Simulation summary

trigonal VSi2O2N2 [P-3m1] by r2SCAN+rVV10 -> shear elastic modulus 77 GPa, E-modulus 187 GPa
orthorhombic chromium niobate [Cmmm] by r2SCAN+U -> shear elastic modulus 113 GPa, E-modulus 292 GPa; vs measured: CrNbO4 (alloy, P42/mnm): shear modulus = 100 GPa, Young's modulus = 253 GPa
TiTaO4 [Cmmm] by DFT (PBE) -> shear elastic modulus 94 GPa, E-modulus 245 GPa
orthorhombic CrSi2B2 [Pnnm] by DFT (PBE) -> shear elastic modulus 111 GPa, E-modulus 277 GPa
orthorhombic NiBeB [Cmcm] by r2SCAN meta-GGA -> shear elastic modulus 116 GPa, E-modulus 291 GPa
trigonal Ni3Zr4S8 [P3m1] by r2SCAN meta-GGA -> shear elastic modulus 52 GPa, E-modulus 131 GPa
rhombohedral LaSc(BO3)2 [R-3], no spin by r2SCAN meta-GGA -> shear elastic modulus 51 GPa, E-modulus 138 GPa
rhombohedral magnesium orthotellurate [R3] by r2SCAN meta-GGA -> shear elastic modulus 88 GPa, E-modulus 220 GPa
LaOsIrSi2 [I-4m2] by DFT (PBE) -> shear elastic modulus 94.8 GPa, E-modulus 234 GPa
CsCl-type OsAl by DFT (PBE) -> shear elastic modulus 120.7 GPa, E-modulus 309 GPa
cubic Tm3Mg [Fm-3m] by DFT (PBE) -> shear elastic modulus 14 GPa, E-modulus 38 GPa
rhombohedral Rb2Ti(BO3)2 [R-3m], no spin by r2SCAN+rVV10 -> shear elastic modulus 43.8 GPa, E-modulus 113 GPa
Li8SnSi [P4/m] by r2SCAN meta-GGA -> shear elastic modulus 17 GPa, E-modulus 42 GPa
PbPtCl6 [R-3] by r2SCAN+rVV10 -> shear elastic modulus 13 GPa, E-modulus 35 GPa
Cu4Ga [I4/m] by r2SCAN meta-GGA -> shear elastic modulus 38 GPa, E-modulus 106 GPa
BaPb [Cmcm] by r2SCAN meta-GGA -> shear elastic modulus 15 GPa, E-modulus 39 GPa